DFT results

[GGA-PBEsol] BaZnF4 in R-3m, rhombohedral, at 5 gigapascals: volume = 14.0 Å³ per atom [measured: BaZnF4 (Cmc21) at ambient pressure: volume 14.93 Å³/atom (290 K, diffraction)]